Computed values

Formula & Symmetry & Case & Functional & Remark & Result & experiment \\
\hline
orthorhombic ZnGaNO & Pmc2₁ & in the ZnAlNO lattice & revPBE0 & - & theoretical smallest valence-to-conduction band gap at the same k-point 3.677 eV & - \\
tetragonal CsKNa₂Te₂ & P4mm & -1.2% (110) biaxial strain & DD-RSH-CAM & - & theoretical smallest valence-to-conduction band gap at the same k-point 3.583 eV & - \\
CsRbSrTe2O8 & R3m & - & r2SCAN & - & theoretical smallest valence-to-conduction band gap at the same k-point 3.475 eV & - \\
monoclinic In₂GaAlP₄ & Cm & -2.4% (100) biaxial strain & M06 & - & theoretical smallest valence-to-conduction band gap at the same k-point 2.318 eV & - \\
WO2F2 & Cmcm & - & PBEsol & - & theoretical smallest valence-to-conduction band gap at the same k-point 4.089 eV & - \\
chalcostibite CuSbS₂ & - & (100) plane strained biaxially by +2.4%, remaining dimensions unchanged & N12-SX & - & theoretical smallest valence-to-conduction band gap at the same k-point 1.375 eV & unstrained CuSbS2 (Pnma): smallest direct gap 1.6 eV (300 K, optical absorption) \\
M'-YTaO₄ & P2/c & -1.5% (010) biaxial strain & DD-PBE0 & - & theoretical smallest valence-to-conduction band gap at the same k-point 6.686 eV & unstrained YTaO4 (C2/c): band gap 5.0 eV (transmittance) \\
tetragonal Al₂GeSe & I4̄2d & - & HSE06 & - & theoretical smallest valence-to-conduction band gap at the same k-point 2.000 eV; hole effective mass (harmonic mean over directions) 0.510 m0 & - \\
monoclinic Ga₅As₄Sb & Cm & - & PBEsol0 & - & theoretical smallest valence-to-conduction band gap at the same k-point 1.522 eV & - \\
tetragonal AgPN₂ & I4̄2d & - & r2SCAN & - & theoretical smallest valence-to-conduction band gap at the same k-point 3.098 eV & - \\
CaAl2C2 & P-3m1 & - & PBEsol & - & theoretical smallest valence-to-conduction band gap at the same k-point 1.857 eV & - \\
rhombohedral Ge₃Si & R3m & (0001) plane strained biaxially by +2%, remaining dimensions unchanged & GFN1-xTB (tight binding) & - & theoretical smallest valence-to-conduction band gap at the same k-point 0.301 eV & - \\
monoclinic Na₂Li₂PtO₄ & C2/m & - & r2SCAN & - & theoretical smallest valence-to-conduction band gap at the same k-point 2.190 eV & - \\
PNO & Cc & +1.5% biaxial strain in the (001) plane & vdW-DF3-opt1 & - & theoretical smallest valence-to-conduction band gap at the same k-point 5.562 eV & - \\
monoclinic InAlN₂ & Cm & - & HSE06 & - & theoretical smallest valence-to-conduction band gap at the same k-point 2.337 eV & Al0.5In0.5N (alloy, wurtzite, P63mc): optical gap 2.56 eV (film, sputtered on sapphire, degenerate n-type 10^20-10^21 cm-3, Burstein-Moss shifted) \\
rhombohedral Ba₂CdTeO₆ & R3̄ & +1.2% (0001) biaxial strain & WC & - & theoretical smallest valence-to-conduction band gap at the same k-point 1.119 eV & unstrained Ba2CdTeO6 (I4/m): band gap 3.3 eV (powder, diffuse reflectance) \\
monoclinic Ba₂CaSnTe₄ & P2/m & - & PBEsol & - & theoretical smallest valence-to-conduction band gap at the same k-point 1.598 eV & - \\
tetragonal ScAgSe₂ & P4̄2₁m & - & vdW-DF-C09 & - & theoretical smallest valence-to-conduction band gap at the same k-point 0.571 eV & - \\
monoclinic SrGe₂I₆ & C2/m & - & DD-RSH-CAM & - & theoretical smallest valence-to-conduction band gap at the same k-point 3.518 eV & - \\
zinc-blende BP & F4̄3m & uniaxial strain ∥ [001]: -2.4%, transverse dimensions constant & SCAN0 & - & theoretical smallest valence-to-conduction band gap at the same k-point 5.064 eV; strain energy Es 8.266 meV per atom; uniaxial stress σ (positive in tension) -9.510 GPa & BP (F-43m): smallest direct gap 4.25 eV (film, photo- and electroreflectance) \\
rock-salt SrO & - & uniaxial strain ∥ [110]: +1%, transverse dimensions constant & DD-PBE0 & - & theoretical smallest valence-to-conduction band gap at the same k-point 5.664 eV & unstrained SrO (NaCl structure, Fm-3m): smallest direct gap 5.79 eV (2 K, at X) \\
trigonal Sn₂GeSi₅ & P3m1 & - & HSE06 & doubtful & theoretical smallest valence-to-conduction band gap at the same k-point 0.231 eV & - \\
monoclinic AgP₂ & P2₁/c & +1% (100) biaxial strain & LDA & - & theoretical smallest valence-to-conduction band gap at the same k-point 0.658 eV & - \\
BeTe & F-43m & - & DD-RSH-CAM & - & theoretical smallest valence-to-conduction band gap at the same k-point 4.719 eV & smallest direct gap 4.2 eV \\